Relaxed structures from a DFT study of Ag on Bi's site in Bi2Se3 (R-3m)

They can include metastable forms and reference structures, such as a clean host or a free molecule. Learned potentials proposed many of the starting structures, and made any amorphous part.

A periodic cell (1 Ag, 19 Bi and 30 Se atoms, charge -2), relaxed in HSE06 with forces of up to 0.10 eV/Å left:
50
Lattice="-10.3616 3.5894 0 -4.1447 -4.7858 -9.76 -6.217 -5.9823 9.76" pbc="T T T"
Bi -12.444 -2.399 -7.898
Bi -8.289 -2.374 -7.886
Se -14.516 -3.594 -6.357
Se -10.355 -3.569 -6.379
Se -6.218 -3.571 -6.387
Se -12.444 0.002 -6.386
Se -16.583 -4.777 -3.45
Se -12.443 -4.781 -3.446
Se -8.291 -4.784 -3.428
Se -14.528 -1.2 -3.445
Se -10.396 -1.213 -3.423
Se -6.218 -1.228 -3.434
Bi -18.67 -6.011 -1.953
Bi -10.367 -5.972 -1.944
Bi -6.203 -5.973 -1.893
Bi -14.521 -5.918 -1.886
Bi -12.437 -2.374 -1.903
Bi -8.241 -2.417 -1.86
Bi -4.151 -2.409 -1.893
Bi -10.429 1.141 -1.88
Se -12.441 -7.192 -0.052
Se -14.529 -3.62 -0.064
Se -8.281 0.017 -0.055
Se -16.587 -7.195 -0.049
Se -8.296 -7.177 -0.038
Se -10.383 -3.591 -0.044
Se -6.243 -3.587 -0.032
Se -12.419 -0.002 -0.04
Se -4.14 0.016 -0.032
Bi -10.364 -8.373 1.861
Bi -8.226 -4.816 1.904
Bi -16.563 -4.725 1.893
Bi -12.431 -4.718 1.904
Bi -10.399 -1.23 1.897
Bi -6.174 -1.239 1.897
Bi -2.117 -1.236 1.887
Ag -14.501 -1.183 2.918
Se -10.374 -5.98 3.377
Se -14.504 -5.942 3.416
Se -8.257 -2.394 3.404
Se -6.339 -6.058 3.472
Se -12.285 -2.456 3.47
Se -4.134 -2.226 3.464
Se -8.331 -7.222 6.319
Se -14.512 -3.586 6.282
Se -10.349 -3.62 6.294
Se -6.224 -3.596 6.286
Bi -12.452 -4.761 7.791
Bi -8.325 -4.784 7.804
Se -16.556 -2.39 9.716

A periodic cell (1 Ag, 19 Bi and 30 Se atoms, net moment 2 μB), relaxed in HSE06:
50
Lattice="-10.3616 3.5894 0 -4.1447 -4.7858 -9.76 -6.217 -5.9823 9.76" pbc="T T T"
Bi -12.43 -2.396 -7.829
Bi -8.288 -2.395 -7.835
Se -14.511 -3.585 -6.32
Se -10.348 -3.592 -6.323
Se -6.23 -3.593 -6.317
Se -12.427 0.017 -6.313
Se -16.59 -4.795 -3.426
Se -12.451 -4.788 -3.415
Se -8.296 -4.801 -3.416
Se -14.512 -1.211 -3.435
Se -10.338 -1.217 -3.399
Se -6.226 -1.201 -3.42
Bi -18.674 -5.985 -1.898
Bi -14.526 -5.953 -1.891
Bi -10.372 -5.986 -1.892
Bi -6.223 -5.983 -1.908
Bi -12.436 -2.394 -1.894
Bi -8.273 -2.4 -1.88
Bi -4.15 -2.392 -1.919
Bi -10.382 1.194 -1.882
Se -10.37 -10.758 0
Se -16.588 -7.178 0.002
Se -12.439 -7.185 -0.002
Se -8.296 -7.191 0.004
Se -10.359 -3.585 0.001
Se -6.146 -3.626 0.042
Se -12.498 -0.03 0.045
Se -8.301 -0.001 -0.005
Se -4.152 -0.003 -0.002
Se -14.501 -3.518 0.052
Ag -14.508 -1.196 1.667
Bi -10.366 -8.37 1.948
Bi -16.558 -4.761 1.925
Bi -12.437 -4.759 1.924
Bi -8.246 -4.794 1.933
Bi -10.386 -1.212 1.926
Bi -6.195 -1.239 1.917
Bi -2.091 -1.235 1.914
Se -6.059 -5.897 3.306
Se -4.144 -2.564 3.283
Se -12.592 -2.304 3.287
Se -14.497 -5.96 3.445
Se -8.283 -2.4 3.442
Se -10.346 -5.954 3.461
Se -8.285 -7.18 6.317
Se -14.545 -3.619 6.345
Se -10.394 -3.553 6.334
Se -6.235 -3.592 6.337
Bi -12.457 -4.777 7.873
Bi -8.307 -4.768 7.851

A periodic cell (Bi2Se3), relaxed in DD-RSH-CAM:
{"group": "P-1", "cell": {"a": 4.145, "b": 4.145, "c": 10.049, "alpha": 78.1, "beta": 78.1, "gamma": 60.0}, "sites": [["Bi", "2i", 0.3995, 0.4002, 0.8031], ["Se", "1a", 0, 0, 0], ["Se", "2i", 0.2178, 0.2121, 0.3547]]}

The host's own cell (2 Bi and 3 Se atoms), relaxed in DD-RSH-CAM with the lattice held:
5
Lattice="-4.1447 0 0 2.0723 -3.5894 0 -2.0723 1.1965 9.76" pbc="T T T"
Se 0 0 0
Bi -2.072 -1.196 1.925
Se 0 -2.393 3.47
Se -4.145 0 6.29
Bi -2.072 -1.196 7.835

A periodic cell (1 Ag, 19 Bi and 30 Se atoms), relaxed in DD-RSH-CAM:
50
Lattice="-10.3616 3.5894 0 -4.1447 -4.7858 -9.76 -6.217 -5.9823 9.76" pbc="T T T"
Bi -12.446 -2.376 -7.844
Bi -8.286 -2.377 -7.831
Se -14.51 -3.57 -6.282
Se -10.367 -3.528 -6.292
Se -6.204 -3.536 -6.291
Se -12.401 0.061 -6.344
Se -16.613 -4.803 -3.472
Se -12.436 -4.8 -3.474
Se -14.469 -1.22 -3.461
Se -8.291 -4.773 -3.432
Se -10.266 -1.245 -3.377
Se -6.235 -1.237 -3.417
Bi -18.698 -5.978 -1.895
Bi -14.537 -5.985 -1.947
Bi -10.38 -5.987 -1.922
Bi -6.206 -6.018 -1.937
Bi -12.439 -2.438 -1.913
Bi -8.261 -2.434 -1.855
Bi -4.144 -2.412 -1.913
Bi -10.334 1.196 -1.865
Se -14.49 -3.694 -0.124
Se -16.584 -7.18 -0.018
Se -12.445 -7.186 -0.025
Se -8.276 -7.175 -0.024
Se -10.348 -3.601 0.015
Se -8.333 0 0.031
Se -4.163 -0.011 0
Se -6.076 -3.678 0.13
Se -12.616 -0.115 0.169
Ag -14.51 -1.133 1.694
Bi -10.364 -8.347 1.917
Bi -16.53 -4.758 1.855
Bi -12.455 -4.765 1.879
Bi -8.246 -4.757 1.932
Bi -10.388 -1.188 1.947
Bi -6.147 -1.202 2.039
Bi -2.144 -1.206 2.021
Se -5.941 -5.84 3.215
Se -12.703 -2.279 3.241
Se -14.503 -5.953 3.436
Se -10.368 -5.954 3.446
Se -8.295 -2.398 3.502
Se -4.14 -2.262 3.546
Se -8.287 -7.219 6.327
Se -10.428 -3.694 6.252
Se -14.575 -3.644 6.343
Se -6.253 -3.603 6.303
Bi -8.329 -4.788 7.824
Bi -12.434 -4.809 7.872
Se -6.229 -5.976 9.738

A periodic cell (1 Ag, 19 Bi and 30 Se atoms, charge -1, net moment 1 μB), relaxed in DD-RSH-CAM:
50
Lattice="-10.3616 3.5894 0 -4.1447 -4.7858 -9.76 -6.217 -5.9823 9.76" pbc="T T T"
Bi -12.451 -2.389 -7.852
Bi -8.291 -2.378 -7.845
Se -14.518 -3.586 -6.301
Se -6.215 -3.551 -6.312
Se -10.362 -3.546 -6.313
Se -12.424 0.038 -6.34
Se -16.606 -4.791 -3.457
Se -12.439 -4.798 -3.458
Se -8.292 -4.777 -3.427
Se -14.496 -1.213 -3.448
Se -10.318 -1.23 -3.387
Se -6.229 -1.234 -3.422
Bi -18.692 -5.99 -1.906
Bi -14.534 -5.958 -1.92
Bi -10.377 -5.982 -1.925
Bi -6.209 -5.994 -1.911
Bi -12.436 -2.408 -1.889
Bi -8.257 -2.419 -1.853
Bi -4.146 -2.41 -1.901
Bi -10.368 1.178 -1.859
Se -14.504 -3.66 -0.082
Se -16.589 -7.191 -0.022
Se -12.444 -7.192 -0.03
Se -8.288 -7.178 -0.015
Se -10.363 -3.598 -0.001
Se -8.31 0.006 0.005
Se -4.154 -0.002 -0.004
Se -6.128 -3.644 0.078
Se -12.527 -0.071 0.081
Ag -14.494 -1.125 1.791
Bi -10.368 -8.355 1.911
Bi -8.223 -4.784 1.935
Bi -16.549 -4.736 1.896
Bi -12.438 -4.743 1.907
Bi -10.394 -1.214 1.936
Bi -6.156 -1.223 1.99
Bi -2.142 -1.22 1.978
Se -6.058 -5.911 3.302
Se -12.567 -2.333 3.31
Se -10.359 -5.962 3.443
Se -14.502 -5.949 3.439
Se -8.277 -2.404 3.48
Se -4.139 -2.302 3.485
Se -8.294 -7.219 6.322
Se -10.403 -3.661 6.268
Se -14.556 -3.623 6.332
Se -6.243 -3.601 6.298
Bi -8.33 -4.784 7.819
Bi -12.446 -4.787 7.852
Se -6.219 -5.972 9.74

A periodic cell (1 Ag, 19 Bi and 30 Se atoms, charge -2), relaxed in DD-RSH-CAM:
50
Lattice="-10.3616 3.5894 0 -4.1447 -4.7858 -9.76 -6.217 -5.9823 9.76" pbc="T T T"
Bi -12.445 -2.4 -7.893
Bi -8.289 -2.374 -7.88
Se -10.355 -3.567 -6.364
Se -6.217 -3.569 -6.372
Se -12.443 0.002 -6.372
Se -14.515 -3.593 -6.34
Se -16.583 -4.779 -3.465
Se -12.444 -4.782 -3.462
Se -14.528 -1.202 -3.46
Se -8.291 -4.783 -3.442
Se -10.395 -1.213 -3.437
Se -6.219 -1.228 -3.448
Bi -18.671 -6.011 -1.958
Bi -10.367 -5.972 -1.949
Bi -6.205 -5.973 -1.899
Bi -14.521 -5.921 -1.893
Bi -12.437 -2.375 -1.909
Bi -8.243 -2.416 -1.865
Bi -4.151 -2.409 -1.899
Bi -10.427 1.143 -1.885
Se -12.441 -7.19 -0.051
Se -14.529 -3.618 -0.065
Se -8.28 0.016 -0.054
Se -16.588 -7.194 -0.048
Se -8.296 -7.177 -0.037
Se -10.383 -3.591 -0.043
Se -6.241 -3.588 -0.031
Se -12.423 -0.005 -0.04
Se -4.141 0.015 -0.031
Bi -10.363 -8.373 1.866
Bi -8.228 -4.815 1.91
Bi -16.563 -4.726 1.899
Bi -12.431 -4.719 1.909
Bi -10.398 -1.23 1.902
Bi -6.175 -1.238 1.902
Bi -2.116 -1.235 1.892
Ag -14.501 -1.182 2.914
Se -10.375 -5.981 3.393
Se -14.504 -5.941 3.433
Se -8.256 -2.393 3.42
Se -6.348 -6.062 3.488
Se -12.274 -2.46 3.484
Se -4.134 -2.213 3.48
Se -8.33 -7.223 6.304
Se -14.513 -3.587 6.265
Se -10.348 -3.622 6.279
Se -6.225 -3.597 6.27
Bi -12.451 -4.761 7.785
Bi -8.324 -4.786 7.8
Se -16.557 -2.391 9.717

A periodic cell (1 Ag, 19 Bi and 30 Se atoms, net moment 2 μB), relaxed in DD-RSH-CAM:
50
Lattice="-10.3616 3.5894 0 -4.1447 -4.7858 -9.76 -6.217 -5.9823 9.76" pbc="T T T"
Bi -12.433 -2.402 -7.824
Bi -8.289 -2.396 -7.829
Se -14.512 -3.587 -6.293
Se -10.351 -3.582 -6.296
Se -6.225 -3.588 -6.296
Se -12.43 0.01 -6.289
Se -16.583 -4.803 -3.455
Se -14.514 -1.212 -3.462
Se -12.446 -4.787 -3.444
Se -8.295 -4.796 -3.443
Se -10.345 -1.215 -3.433
Se -6.228 -1.203 -3.446
Bi -18.672 -5.985 -1.907
Bi -10.37 -5.986 -1.9
Bi -6.225 -5.986 -1.917
Bi -14.519 -5.947 -1.896
Bi -12.435 -2.394 -1.901
Bi -8.273 -2.399 -1.882
Bi -4.152 -2.391 -1.926
Bi -10.383 1.191 -1.893
Se -10.369 -10.755 -0.005
Se -16.585 -7.179 -0.002
Se -12.437 -7.189 0.001
Se -8.295 -7.192 0.002
Se -10.36 -3.585 -0.002
Se -6.173 -3.614 0.02
Se -14.503 -3.535 0.044
Se -12.483 -0.021 0.03
Se -8.303 0.003 -0.012
Se -4.151 -0.005 -0.005
Ag -14.51 -1.192 1.698
Bi -16.56 -4.76 1.931
Bi -12.435 -4.751 1.935
Bi -8.248 -4.797 1.942
Bi -10.387 -1.218 1.937
Bi -6.185 -1.237 1.927
Bi -2.1 -1.241 1.927
Bi -10.363 -8.369 1.954
Se -6.101 -5.919 3.35
Se -4.148 -2.516 3.331
Se -12.553 -2.328 3.339
Se -14.498 -5.959 3.468
Se -10.351 -5.954 3.491
Se -8.274 -2.402 3.464
Se -8.289 -7.179 6.287
Se -14.54 -3.618 6.315
Se -10.392 -3.551 6.307
Se -6.233 -3.595 6.309
Bi -8.305 -4.767 7.844
Bi -12.458 -4.778 7.866
